{"compound": "alpha-GeTe(11-20)", "system": "slab thickness = 6.2 Å", "method": "BLYP", "ionization energy [eV]": 4.48}
{"compound": "rutile RuO2", "system": "neutral Vac_O, 24-atom cell, Ru-rich growth conditions", "method": "DFT (PBEsol)", "formation energy [eV]": 2.22}
{"compound": "wurtzite CdTe", "space_group": "P63mc", "method": "PET-MAD-S 1.6 (machine-learned potential)", "mean atomic volume [Å³/atom]": 35.2, "measured": "CdTe (F-43m): volume = 34.01 Å³/atom (diffraction)"}
{"compound": "monoclinic InSe", "space_group": "C2/m", "system": "sheet, 1 layer", "method": "HSE06@PBE", "conduction band minimum below the vacuum level [eV]": 3.44, "measured": "InSe (layered, R3m): electron affinity = 4.45 eV (few layers)"}
{"compound": "Ge2BiSbS5", "space_group": "Cm", "method": "DFT (r2SCAN)", "direction-averaged hole mass mh (harmonic mean) [m_e]": 0.899}
{"compound": "Pt2Mo-type VNi2", "method": "DFT (PBEsol)", "mean atomic volume [Å³/atom]": 11.0, "measured": "volume = 11.57 Å³/atom (diffraction)"}
{"compound": "CoCuAl2(110)", "space_group": "Cmme", "system": "slab thickness = 8.5 Å", "method": "DFT (PBE)", "calculated energy band gap [eV]": 0.00}
{"compound": "Ge5Si9", "space_group": "C2", "system": "neutral Ge vacancy (site 2 of 3), 28-atom cell", "method": "DFT (PBE)", "mean outward NN displacement Δr around the defect [Å]": -0.388, "largest displacement magnitude among host-lattice atoms [Å]": 0.558}
{"compound": "GaPO4(100)", "space_group": "I-4", "system": "slab thickness = 10.0 Å", "method": "HSE06@PBE", "calculated energy band gap [eV]": 4.96, "measured": "bulk GaPO4 (P3121): band gap = 7.1 eV"}
{"compound": "Al2InGaTe4", "space_group": "I222", "method": "PET-OMat-S (machine-learned potential)", "frequency of the highest optical mode at Γ in the computed cell [cm^-1]": 286.9}
{"compound": "monoclinic WO3", "space_group": "P21/c", "system": "neutral Vac_O (site 2 of 6), supercell size: 32 atoms", "method": "DFT (PBEsol)", "remark": "doubtful: the moment doesn't fit the electron count, so bands are partly filled on this k-mesh", "total magnetization of the cell [μ_B]": 0.599, "largest local magnetic moment (spin contribution) [μ_B]": 0.067}
{"compound": "InCu2Sb", "space_group": "P-6m2", "method": "DFT (PBE)", "formation energy per atom [eV atom⁻¹]": -0.02}
{"compound": "BiSbTe3", "space_group": "R3m", "system": "ultrathin sheet, 3L", "method": "DFT (LDA)", "calculated energy band gap [eV]": 0.30}
{"compound": "Sc5AlN6", "space_group": "P2/m", "method": "DFT (r2SCAN)", "average distance from Sc to its 6 nearest neighbors [Å]": 2.235}
{"compound": "PdAs2", "space_group": "Pa-3", "system": "(001) surface, 9.1 Å film", "method": "DFT (PBE)", "average nearest-neighbor distance [Å]": 2.474, "vertical distance between the film's topmost and bottommost nuclei [Å]": 7.168, "shortest interatomic distance [Å]": 2.455}
{"compound": "V2NbTa2C5(010)", "space_group": "Immm", "system": "slab thickness = 6.6 Å", "method": "DFT (PBE)", "E_vac − EF [eV]": 3.71}
{"compound": "TiP-type ZrAs", "system": "neutral B_i, supercell size: 32 atoms", "method": "DFT (PBEsol)", "electronic DOS in a window of about ±0.4 eV centered on the Fermi energy [states/eV per atom]": 0.414}
{"compound": "CoPt", "space_group": "R-3m", "method": "DFT (LDA)", "cell parameter a [Å]": 2.649, "c-axis lattice parameter [Å]": 12.59, "mass density [g/cm³]": 16.54, "average nearest-neighbor distance [Å]": 2.597, "shortest interatomic distance [Å]": 2.597, "measured": "CoPt (P4/mmm): density = 15.7 g/cm³ (permanent-magnet alloy, 76.7 wt% Pt)"}
{"compound": "MgSbSe3", "space_group": "R-3", "system": "ultrathin sheet, 3L", "method": "r2SCAN+D4", "conduction band minimum below the vacuum level [eV]": 4.85}
{"compound": "TiAg", "space_group": "P4/nmm", "system": "neutral Ti interstitial, 32-atom cell, Ag-rich", "method": "PET-OMAD-S (machine-learned potential)", "formation energy [eV]": 3.77}
{"compound": "Ti2NO(11-20)", "space_group": "R-3m", "system": "slab thickness = 7.5 Å", "method": "DFT (PBE)", "electronic DOS in a window of about ±0.2 eV centered on the Fermi energy [states/eV per atom]": 0.705}
{"compound": "Ge4Si3C", "space_group": "Cm", "method": "DFT (LDA)", "calculated energy band gap [eV]": 0.00}
{"compound": "ordered Ta0.5Nb0.5N", "space_group": "P-6m2", "system": "neutral Vac_Ta, supercell size: 36 atoms", "method": "DFT (PBEsol)", "mean outward NN displacement Δr around the defect [Å]": 0.111, "largest displacement magnitude among host-lattice atoms [Å]": 0.153}
{"compound": "tetragonal WSi2", "space_group": "I4/mmm", "system": "(101) surface, 6.0 Å film", "method": "DFT (LDA)", "electronic DOS in a window of about ±0.2 eV centered on the Fermi energy [states/eV per atom]": 0.662}